Simulation summary

PBEsol predicts that the ordered Hf0.5Zr0.5O2 (010) surface (space group Pc, No. 7) (10.5 Å thick film) has an ionization energy of 7.24 eV.

LDA gives a two-dimensional (2D) nanosheet of antimony tritelluride (Sb2Te3) (space group R-3m, No. 166) (3-layer) a theoretical band gap of 0.24 eV. Experiment gives bulk Sb2Te3 (rhombohedral tetradymite-type, R-3m) a band gap of 0.26 eV (4.2 K, tunnelling spectroscopy).

PBE predicts that the LiRuGa2 (110) surface (space group Fm-3m, No. 225) (10.7 Å thick film) has a surface energy of 0.97 J/m².

PET-OMat-S (machine-learned potential) predicts that a (111)-oriented surface of germanium (Ge) (H-passivated thin film, t = 13.3 Å) has a surface energy relative to the bulk and H2 molecules of 0.227 J/m².

PBE gives the NbWSi4 (100) surface (space group C2/m, No. 12) (16.1 Å thick film) a surface energy of 2.07 J/m².

r2SCAN gives a (001)-oriented surface of manganese monogermanide (MnGe) (space group P213, No. 198) (4.8 Å thick film) a magnetic moment of 1.68 μB per atom.

MACE-MPA-0 (machine-learned potential) gives the SrMgO2 (001) surface (space group Pnma, No. 62) (5.7 Å thick film) a surface energy of 0.97 J/m².

r2SCAN predicts that TiGeSi (space group C2/c, No. 15) has a formation energy of -0.44 eV per atom.

PBE gives Fe substituting for Ga in In3GaAs4 (space group R3m) (1 in 4) a substitution energy of 1.80 eV.

r2SCAN predicts that Pb substituting for Y in YSc2N3 (space group Pmmm) (1 in 4) (remark: doubtful: it includes the strain energy of another functional's geometry) has a substitution energy of 6.53 eV.

PBE gives ZrTiSiGe (space group P21/m, No. 11) a density of states within about 0.2 eV of the Fermi level of 0.392 states/eV per atom.

PBEsol+D3(BJ) gives a (10-10) film of CdTe (about 12 Å thick, with Se for the outermost Te) a theoretical band gap of 1.02 eV.

LDA predicts that the Mg2CdHg2S5 (100) surface (space group I-4m2, No. 119) (8.2 Å thick film) (remark: doubtful: the cells may differ in a second way, such as a distortion that only some of them made, so their differences needn't come from the stated change) has a surface energy of 0.51 J/m².

HSE06@PBE gives a (100)-oriented surface of lithium orthoantimonate (Li3SbO4) (space group I4/mmm, No. 139) (10.4 Å thick film) an electron affinity of 3.68 eV.

r2SCAN predicts that V_O⁰ (next to 2 Al, 1 Cu and 1 In) in Cu2InAlO4 (space group C2/m, No. 12) (biaxial ε∥ = -0.5%, (001) plane in the ordered lattice's basis, cell size 32 atoms, μi at pure-element values) (remark: doubtful: it includes the strain energy of another functional's geometry) has a formation energy of 4.33 eV.

PBE gives V_Ti⁰ (site 2 of 3) in Ba2SrTi3O9 (space group P4mm, No. 99) (30 atoms per supercell, pure elements as reference) (remark: doubtful: it includes the strain energy of another functional's geometry) a formation energy of 14.48 eV.